DFT results

Li6PN [R-3m, rhombohedral] / r2SCAN+rVV10 / net magnetization 0.00 μB/atom
InRhY [Pnma, orthorhombic] / r²SCAN / shear modulus μ 27 GPa / elastic modulus (E) 75 GPa
K3Ni2Cl2F5 [I4/mmm] / r2SCAN linear response / magnon bandwidth from linear-response theory 82 meV / Curie-Weiss temperature from linear response -310 K / magnon velocity from linear response 32.7 km s⁻¹ / Néel temperature in the mean-field approximation (linear response) 304 K
YGe2 [Cmcm] / r²SCAN / K0 79 GPa
YZrTaO6 [Pc], no spin / r²SCAN / mean atomic volume 12.2 Å³/atom
PtCs4I2 [Imma, orthorhombic] / GGA-PBE / theoretical lowest direct bandgap 1.70 eV
Mg2NCl [R-3m, rhombohedral] / r²SCAN / formation enthalpy -1.35 eV atom⁻¹
Eu6N3I2Cl [P-3m1] / r²SCAN / formation enthalpy -1.51 eV atom⁻¹
Tl4HgSe3 [Ibam] / r2SCAN+rVV10 / shear modulus μ 10 GPa / elastic modulus (E) 27 GPa
LaLiO2 [Pnma, orthorhombic] / GGA-PBE / net magnetization 0.00 μB/atom
rocksalt GdAs / r²SCAN / theoretical density 7.56 g/cm³ / atomization energy per atom 5.19 eV atom⁻¹ / N(EF) 0.076 per eV per atom
NiCuF6 [P2_1/c, monoclinic] / r2SCAN+U / energy relative to competing phases 12 meV/atom
MAX-phase AlTi2N / GGA-PBE / theoretical density 4.29 g/cm³ / energy relative to competing phases -50 meV/atom / atomization energy per atom 5.99 eV atom⁻¹ / N(EF) 0.49 per eV per atom [measured: density = 4.31 g/cm³ (ceramic)]
Fe2Li3O5 [C2, monoclinic] / r2SCAN+U / mean atomic volume 8.7 Å³/atom
Bi6SrNa [Fm-3m, cubic] / r2SCAN+rVV10 / mean atomic volume 30.6 Å³/atom
MgZn2-type Pb2K / GGA-PBE / mean atomic volume 36.7 Å³/atom [measured: volume = 34.44 Å³/atom (diffraction)]
BiCaNa [F-43m, cubic] / r2SCAN with spin-orbit coupling / r2SCAN spin splitting at the valence band maximum 0.000 meV / conduction-band-edge spin splitting calculated with r²SCAN 0.000 meV / CBM Rashba splitting parameter calculated with r²SCAN 0.00 eV Å / r2SCAN VBM valley splitting 0.000 meV
KNaSO4 [Cc] / HSE / energy relative to competing phases 14 meV/atom
Tl3SbTe3 [R3m, rhombohedral] / HSE / theoretical lowest direct bandgap 0.85 eV
Y3Ca2Si3 [P6_3/mcm, hexagonal] / r²SCAN / net magnetization 0.12 μB/atom
Ca2MnCrO6 [P21/c] / r²SCAN / theoretical density 4.55 g/cm³ / atomization energy per atom 5.45 eV atom⁻¹
SnNi6TeSe [I4mm, tetragonal] / r²SCAN (remark: the magnetic order is undecided) / largest site-resolved magnetic moment 0.24 Bohr magnetons / net magnetization 0.02 T / magnitude of the spin polarization at the Fermi level 18 % / energy by which FM order is favored over the best competing order 0.0 meV per magnetic atom
IrSbP [Pc, monoclinic] / r2SCAN+rVV10 / net magnetization 0.00 μB/atom
ordered Cs0.5Li0.5Si [Fd-3m, cubic] / HSE / theoretical energy gap 1.17 eV
Al2PdEu [Cmcm, orthorhombic] / r²SCAN / largest site-resolved magnetic moment 6.78 Bohr magnetons / net magnetization 0.99 T / magnitude of the spin polarization at the Fermi level 48 % / energy by which FM order is favored over the best competing order 2 meV per magnetic atom
Cs2NiO4 [C2/c, monoclinic] / r2SCAN+U / net magnetization 0.14 μB/atom
Co4La2Ba2O11 [Pmmm, orthorhombic] / r²SCAN / net magnetization 0.00 μB/atom
Ga5Dy7Sr18O36 [P-3, trigonal] / HSE (remark: 4f moments left out) / net magnetization 0.00 μB/atom
AuSr2As [Fm-3m, cubic] / HSE / theoretical energy gap 0.80 eV
TlAu3Na2As2 [R-3m, rhombohedral] / r²SCAN / formation enthalpy -0.34 eV atom⁻¹
LiCa2YO4 [Fmm2] / r²SCAN / mean atomic volume 13.2 Å³/atom
ScLa3O6 [R3, rhombohedral] / r²SCAN / theoretical density 5.90 g/cm³ / energy relative to competing phases 102 meV/atom / atomization energy per atom 6.94 eV atom⁻¹